First-principles data

According to GGA-PBEsol, the (110) surface of Ti5Ru4Ga (P4/mmm) (8.7 Å film) has a work function of 4.63 eV.

According to HSE, BaPdCuSb2(100) surface (P4/nmm) (4.7 Å film) has a work function of 3.54 eV.

According to r2SCAN+SOC, Pt4CuAl3(100) surface (Fmmm) (9.9 Å film) has a work function of 4.93 eV.

At the HSE level, FeSi2(001) surface (P4/mmm) (5.1 Å film) shows a work function of 5.29 eV. Experiment gives FeSi2 (Cmce) a work function of 4.7 eV (film, ultraviolet photoelectron spectroscopy).

According to HSE, the (10-10) surface of NbPdSi (P-62m) (3.7 Å film) has a work function of 4.64 eV.

At the HSE12s+SOC level, Sc5GeTe4(110) surface (I4/m) (12.9 Å film) shows a work function of 3.12 eV.

According to MS-B86bl, the (110) surface of Ni3CuAl2 (P4/mmm) (8.2 Å film) has a work function of 4.68 eV.

At the r2SCAN+rVV10 level, the (010) surface of CrMoAs2 (Pmc21) (18.7 Å film) shows a work function of 3.47 eV.

At the r²SCAN level, monoclinic Pt3Si(010) surface (3.9 Å film) shows a work function of 5.14 eV.

According to r²SCAN, the (11-20) surface of CuAl3 (R-3m) (7.0 Å film) has a work function of 4.24 eV.

At the HSE level, the (010) surface of Ca2NiC2 (P-3m1) (6.6 Å film) shows a work function of 3.06 eV.

According to rMS-RPBEl, Ti2NbRh3(110) surface (P4/mmm) (6.2 Å film) has a work function of 4.09 eV.